With DFT-PBEsol, we obtain for In1 N6 Sc5 (P-3m1) a formation enthalpy of -1.70 eV atom⁻¹.

With DFT-r2SCAN, we obtain for neutral Va_N in Mo1 N2 Ru1 (P63/mmc) (32-atom cell) an electronic DOS in a window of about ±0.4 eV centered on the Fermi energy of 0.659 states/eV per atom.

Calculations on TaIrTe4 (Pmn21) with PBE+D3(BJ) yield an a-axis lattice constant of 3.764 Å, a b of 12.45 Å, a lattice constant c of 12.94 Å, a ρ of 9.684 g/cm3, an average nearest-neighbor distance of 2.700 Å and a mean interlayer d-spacing of 6.468 Å. Measurements on it find a = 3.8 Å (orthorhombic, X-ray diffraction, on the paper's own axes).

Calculations on Ge_Ga (next to 3 As and 1 Sb) in As2 Ga1 In2 Sb1 (P3m1) (1 in 6) with HSE06+D3(BJ)-ATM (remark: doubtful) yield a net spin magnetisation per cell of 0.500 μ_B and a maximum site-projected spin moment of 0.048 μ_B.

Calculations on HfZr2TiO8 (I-4) with HSEsol yield a computed widest DOS gap near the Fermi level E_F of 5.028 eV and a computed gap between the highest occupied and lowest unoccupied levels of 5.028 eV.

With rSCAN, we obtain for the zinc-blende Si0.5Ge0.5 (110) surface (13.7 Å film, hydrogen-capped) an electron affinity of 3.50 eV.

Calculations on YAl3Ga2N6 (Pmm2) with DFT-PBE (remark: doubtful) yield a harmonic mean of the directional hole effective masses of 0.630 m0.

With PET-MAD-S 1.6 (machine-learned potential), we obtain for As1 Ga5 N1 P3 (Cm) a formation enthalpy of -0.41 eV atom⁻¹.

Calculations on neutral S_i in 1T-PtSSe (27-atom cell) with DFT-PBE yield an electronic DOS in a window of about ±0.4 eV centered on the Fermi energy of 0.279 states/eV per atom.

With DFT-r2SCAN, we obtain for the Al2 As1 Ga3 Sb4 (100) surface (Imm2) (4.3 Å film) a computed band-gap energy of 1.06 eV.

With MACE-MPA-0+D3(BJ) (machine-learned potential), we obtain for ordered SnS1.5Te0.5 (R-3m) a bulk modulus K of 42 GPa.

With DFT-PBE, we obtain for the tetragonal BaNi2As2 (100) surface (I4/mmm) (8.2 Å film) (remark: doubtful) a density of states at the Fermi energy of 0.962 states/eV per atom.

With DFT-PBEsol, we obtain for As4 Fe2 K1 Mn2 Na1 (Cmm2) a magnetization M of 0.56 μB/atom.

With DFT-PBEsol, we obtain for Sr2ZrSnO6 (C2/m) a mixing energy relative to SrSnO3 and SrZrO3 in the Imma structure of -17.67 meV per atom.

With SCAN, we obtain for the wurtzite AlN (10-10) surface (P63mc) (13.5 Å film) an electron affinity of 2.70 eV. When AlN (wurtzite, P63mc) is measured, the electron affinity is 1.9 eV (298 K).

Calculations on a film with its surfaces parallel to the (10-10) planes of Pt1 Te2 (about 14 Å thick, with Se for the outermost Te) with DFT-PBE yield a computed band-gap energy of 0.00 eV.

With MACE-MPA-0+D3(BJ) (machine-learned potential), we obtain for a nanosheet of O5 Ta1 V1 (P21/m) (2 layers) an energy of cleavage of 0.36 J/m².

With DFT-r2SCAN, we obtain for the rhombohedral GeTe (11-20) surface (12.5 Å film) a computed smallest direct gap of 0.708 eV.

With DFT-PBE, we obtain for Ag_Mn in Cu3Au-type MnPt3 (1 in 8) an a-axis lattice constant of 3.933 Å, an avg. dopant–NN distance (12 neighbors) of 2.821 Å and a ΔV_atom/V_atom of 0.561 %.

With DFT-HSE06, we obtain for WO3 (P-421m) a computed widest DOS gap near the Fermi level E_F of 2.508 eV and a computed gap between the highest occupied and lowest unoccupied levels of 2.508 eV. Experiment gives WO3 (phase not stated) a band gap of 2.8 eV (orthorhombic).

Calculations on t-HfO2 with DFT-PBE (remark: doubtful: it includes the strain energy of another functional's geometry) yield a formation enthalpy of -3.40 eV atom⁻¹. Experiment gives HfO2 (monoclinic, P21/c) a formation enthalpy of -1113 kJ/mol (298 K).

Calculations on the Bi1 Na1 S2 (11-20) surface (R-3m) (16.1 Å film) with DFT-r2SCAN yield a computed band-gap energy of 1.86 eV. As measured, Bi1 Na1 S2 (alloy, Fm-3m) has a band gap of 1.4 eV (nanostructure, optical absorption).

With r2SCAN+rVV10, we obtain for a film with its surfaces parallel to the (11-20) planes of As1 Ga1 In1 P1 (about 8 Å thick (on the ordered crystal's own axes)) an electron affinity of 3.76 eV.

With DFT-PBE, we obtain for B1 PbSe a longitudinal sound speed in the polycrystalline material of 3.240 km s⁻¹, a polycrystalline transverse sound velocity of 1.856 km s⁻¹ and a Debye temperature from elastic constants of 197.4 K. As measured, it has a longitudinal speed of sound of 3220 m/s (NaCl type), a transverse speed of sound of 1750 m/s, or 1.75 km/s (300 K, ultrasonic pulse-echo) and a Debye temperature of 141 K (rock-salt).